BEEF-vdW run on Ca2In (space group No. 189) finished: volume = 34 Å³ per atom; vs observed: Ca2In (Pnma): volume 32.53 Å³/atom (diffraction)